DFT results

Mn2CoSn in F-43m, no. 216, +2.4% uniaxial strain along [111], other dimensions held / HSE03 / magnetic moment per atom: 2.3 μB/atom [lab value: unstrained Mn2CoSn (F-43m): saturation moment per atom = 0.745 μB (polycrystal, 5 K, SQUID)]
RuCo2Ga in Fm-3m, no. 225 / TPSS / magnetic moment per atom: 1.1 μB/atom
V2SnWS8 in Pmm2, no. 25 / r²SCAN+D3(BJ) / magnetic moment per atom: 0.1 μB/atom
Ni2RhAl in P4/mmm / DFT-r2SCAN / magnetic moment per atom: 0.3 μB/atom